DFT results

HSE run on Cs₃Tl₂Cl₅ (P-1) finished: calculated bandgap = 5.10 eV
r²SCAN run on V₂SbS₄Cl₃ (P3) finished: calculated bandgap = 0.44 eV
DD-r2SCANH with spin-orbit coupling run on RbYS₂ (R-3m) finished: calculated bandgap = 4.01 eV [experiment: RbYS2 (R-3m): band gap = 4.04 eV (doped, band edge in photoluminescence excitation)]
DD-r2SCANH with spin-orbit coupling run on SnAs₂S (Pmn2₁) finished: calculated bandgap = 0.84 eV
GW (G0W0@r2SCAN) run on lutetium orthotantalate (LuTaO₄) (P2₁/c) finished: calculated bandgap = 5.67 eV
HSE run on KAlP₂S₆ (P312) finished: calculated bandgap = 3.44 eV
HSEsol run on Zn₄AsPI₂ (I-4) finished: calculated bandgap = 2.46 eV
HSE run on Tl2TeBr6 (Fm-3m) finished: calculated bandgap = 2.35 eV [experiment: Tl2TeBr6 (P4/mnc): optical gap = 2.06 eV (optical)]